MgSnSTe (#160), -1.5% (0001) biaxial strain, out-of-plane dimension fixed / r2SCAN+rVV10 (remark: doubtful: the gap is so narrow that the bands may be crossed or inverted) / calculated band gap: 0.12 eV
Zn6S5Se (P3m1) / HSE06@PBE / calculated smallest direct gap: 2.948 eV
Li2SrTa2Te7 (I4/mmm) / PET-MAD-S 1.6 (machine-learned potential) / volume: 29.0 Å³ per atom
cubic BaZrO3 (Pm-3m), +2.25% uniaxial strain along [001], other dimensions held / r2SCAN / mean distance to the nearest neighbour: 2.287 Å / shortest distance from Zr to its first shell of neighbours: 2.103 Å / longest distance from Zr to its first shell of neighbours: 2.150 Å
3C-SiC / LAK / shear modulus (Hill average): 210.7 GPa / Young's modulus (Hill average): 479.0 GPa / elastic constant C11: 417.9 GPa / elastic constant C12: 120.5 GPa / elastic constant C44: 266.2 GPa [experimental value: shear modulus = 192 GPa (zinc blende (3C, beta), quoted earlier experiment), Young's modulus = 420 GPa (β), C11 = 390 GPa (cubic), C12 = 142 GPa (β, single crystal, 298 K), C44 = 256 GPa (zinc blende (3C, beta), quoted earlier experiment)]
SnCd2SeTe2 (P3m1), on the lattice of SnGe2SeTe2 / rev-vdW-DF2 / mean distance to the nearest neighbour: 2.982 Å / mean distance from the Cd site to its first shell of neighbours: 2.984 Å
SnSi<sub>5</sub> (#11) / r2SCAN+rVV10 / volume: 22.1 Å³ per atom
MgSiO<sub>3</sub> (#155) / r2SCAN (remark: doubtful: it includes the strain energy of another functional's geometry) / energy of formation: -2.90 eV per atom [experimental value: MgSiO3 (phase not stated): formation enthalpy = -370.2 kcal/mol, or -3.211 eV/atom (298 K)]
3R-InSe / LDA / calculated band gap: 0.20 eV [experimental value: band gap = 1.25 eV (γ, single crystal, 298 K, PL peak energy, exfoliated multilayer flake about 20 nm thick, photoluminescence)]
Zr<sub>2</sub>SrBaO<sub>6</sub> (#25), -1% axial strain in the [100] direction / PBEsol / longest distance from Sr to its first shell of neighbours: 3.169 Å / mean transverse strain: 0.252 %
zinc-blende CdTe (F-43m), +1% uniaxial strain along [111], other dimensions held / PET-OMAD-S+D3(BJ) (machine-learned potential) / energy relative to the unstrained cell: 0.700 meV/atom / uniaxial stress, positive in tension: 0.668 GPa
AlGa<sub>3</sub>In<sub>2</sub>N<sub>6</sub> (#156) / PET-MAD-S 1.6 (machine-learned potential) / shear modulus (Hill average): 84.55 GPa / Young's modulus (Hill average): 218.2 GPa / elastic constant C11: 293.8 GPa / elastic constant C12: 119.7 GPa / elastic constant C13: 97.42 GPa / elastic constant C33: 345.4 GPa
AlInPt (#216), (001) in-plane biaxial strain of +3.6% / PBEsol / volume: 20.0 Å³ per atom
CaCdAsI (Pmm2), at 1 GPa / PBE / volume: 37.9 Å³ per atom
Al<sub>6</sub>VY (#63), ordered, space group Amm2, 100% unlike pairs / PBEsol / calculated band gap: 0.00 eV
CuHgO (#67) / PBEsol / density: 8.836 g/cm³ / mean distance to the nearest neighbour: 1.998 Å / lattice constant a: 5.645 Å / lattice constant b: 8.640 Å / lattice constant c: 4.317 Å / mean distance from the Hg site to its 2 nearest neighbours: 2.399 Å
L12 Al<sub>3</sub>Ti / r2SCAN / energy of formation: -0.42 eV per atom [experimental value: Al3Ti (I4/mmm): formation enthalpy = -34 kcal/mol]
Ni<sub>3</sub>CoGe<sub>4</sub> (#6) / PBE / calculated band gap: 0.00 eV
NiPd (#166) / WC / density of states within about 0.2 eV of the Fermi level: 1.515 states/eV per atom / mean Fermi velocity: 3.014 10⁵ m/s / spin polarisation near the Fermi level: -75.78 % / largest spin moment on one atom: 0.816 μB
CoZnTe2 (P-4m2), +3% biaxial strain in the (001) plane / PBEsol+U / net moment: 0.00 μB per atom
CaCu5-type Cu<sub>5</sub>Sr (#191), -3% (0001) biaxial strain, out-of-plane dimension fixed / PET-OMAD-S (machine-learned potential) (remark: without LO-TO splitting) / top optical phonon: 266 cm⁻¹
WMoSi2C4 (P3m1), P3m1 order with 10% unlike pairs / WC / calculated band gap: 0.00 eV
PtSe (#131) / r2SCAN / lowest optical phonon at the zone centre (negative if imaginary): 92.84 cm⁻¹
NiTiGe<sub>2</sub>Si<sub>2</sub> (#5), at 20 GPa / r2SCAN / density of states within about 0.2 eV of the Fermi level: 0.502 states/eV per atom